r2SCANh run on YBi₂₂CuAl₈O₄₈ [Pm] finished: volume = 14.8 Å³/atom
r2SCANh run on KPbBiTeO₆ [R3̄] finished: volume = 17.1 Å³/atom
r²SCAN run on Ta₄Ga₂C [Pbam] finished: volume = 15.7 Å³/atom
r2SCAN+U run on LiSm₂FeO₆ [P2₁/c] finished: volume = 10.9 Å³/atom
r²SCAN run on Nb₃Ag [C2/m] finished: volume = 17.9 Å³/atom
r²SCAN run on Sr4PtO6 [R-3c] finished: volume = 14.9 Å³/atom [observed: volume = 14.81 Å³/atom (diffraction)]
r2SCAN+D4 run on LiBiO₂(OH)₂ [P2₁/c] finished: volume = 9.7 Å³/atom
r²SCAN run on CoMn3MoN5 [P63mc] finished: volume = 9.2 Å³/atom